We ran r2SCAN+rVV10 on CrBi2S4 (C2/m) and found that its volume is 24.6 Å³ per atom.

We ran r²SCAN on the (10-10) surface of FeNi7 (P-6m2) and found that its surface energy is 2.23 J/m².

When YMn2CmO3Se2 (C222) is calculated with r²SCAN, the formation energy is -2.44 eV per atom.

Experiment gives MnP (Pnma) a band gap of 0 eV (a metal, no gap). When orthorhombic manganese monophosphide (Pnma) is calculated with r²SCAN, the theoretical band gap is 0.00 eV.

When AgC2Sb (P-1) is calculated with r2SCAN+rVV10, the volume is 16.8 Å³ per atom.

When Sc2S3 (Pbcn) is calculated with r2SCAN+rVV10, the magnetic moment is 0.00 μB per atom.

We ran r²SCAN on ReMgN3 (C2/c) and found that its volume is 13.4 Å³ per atom.

We ran HSE06 on MoSiC2 (P6_3mc) and found that its theoretical band gap is 0.48 eV.

When CuTa2B2 (R-3m) is calculated with r²SCAN, the formation energy is -0.39 eV per atom.

We ran r²SCAN on the (1 2 0) facet of triniobium aluminide (Nb3Al) (P4_2/n) and found that its surface energy is 2.08 J/m².

When BiTi2KTe (I4mm) is calculated with r²SCAN, the density is 5.21 g/cm³, the energy above competing phases is 107 meV/atom, the cohesive energy is 3.52 eV/atom and the states at Fermi level is 0.29 per eV per atom.

When NiMnCrNbTi (Cm) is calculated with r²SCAN, the magnetic moment is 0.39 μB per atom.

When Fe4Sm2Ba2O11 (P4/mmm) is calculated with HSE06 (remark: 4f levels left out), the theoretical least direct gap is 3.14 eV.

When Ir2Li6O7 (C2/m) is calculated with r²SCAN, the energy above competing phases is 80 meV/atom.

When SnMnMg2O6 (P-1) is calculated with r2SCAN+U+rVV10, the volume is 10.4 Å³ per atom.

When zinc-blende tin monocarbide (F-43m) is calculated with r2SCAN+rVV10, the magnetic moment is 0.00 μB per atom.

We ran r²SCAN on TiGeRuO6 (Pmn2_1) and found that its largest atomic moment is 1.06 μB, its magnetisation is 0.00 T and its lead of parallel spins over the best other order is -70 meV per magnetic atom.

We ran r²SCAN on In2SiO3 (I-42m) and found that its formation energy is -1.91 eV per atom.

When YTaVFe3 (R3m) (double counting: fixed, bands: r2scan, kelvin: 600) is calculated with r2SCAN+DMFT at 600 K with a fixed double counting, paramagnetic, the paramagnet's gap by DMFT is 0.0 eV, the mass enhancement by DMFT is 1.45, the electronic heat capacity coefficient γ by DMFT, per formula unit is 23.5 mJ/(mol K²), the paramagnet's largest lasting local moment along one axis by DMFT is 0.39 μB and the largest instantaneous local moment along one axis by DMFT is 1.81 μB.

When TcLa2O5 (P2_1/c) is calculated with HSE06, the magnetic moment is 0.00 μB per atom.

When MgPdCu (P3m1) is calculated with r²SCAN, the formation energy is -0.37 eV per atom.

As measured, Zn3(AsO4)2 (P21/c) has a volume of 13.25 Å³/atom (diffraction). When zinc orthoarsenate (Zn3(AsO4)2) (Cmce) is calculated with r2SCAN+rVV10, the volume is 10.8 Å³ per atom.

When Be2MgP2 (P-3m1) is calculated with r²SCAN, the theoretical band gap is 1.07 eV.

We ran r²SCAN on the (10-10) surface of RbAu (P63/mmc) and found that its work function is 1.57 eV.

We ran r2SCAN+U on FeZn3O4 (Cm) and found that its volume is 12.0 Å³ per atom.

We ran r2SCAN+rVV10 on ScB3S6 (P63/m) and found that its magnetic moment is 0.00 μB per atom.

We ran r²SCAN on Hf2ZnCaN4 (Cmcm) and found that its density is 8.61 g/cm³, its energy above competing phases is 57 meV/atom and its cohesive energy is 5.87 eV/atom.

We ran r2SCAN+rVV10 on Y2C3Sb (Pc) and found that its formation energy is -0.60 eV per atom.

We ran r²SCAN on Mo8Ba8O23 (P4/mmm) and found that its shear modulus is 91 GPa and its Young's modulus is 230 GPa.

We ran r2SCAN+rVV10 on Bi3S5 (C2/m) and found that its density is 6.58 g/cm³, its energy above competing phases is 35 meV/atom and its cohesive energy is 3.27 eV/atom.

When ScAlTiO5 (Cc) is calculated with r²SCAN, the formation energy is -3.45 eV per atom.

When Al2GeSb2 (Imm2) is calculated with r2SCAN+rVV10, the volume is 27.9 Å³ per atom.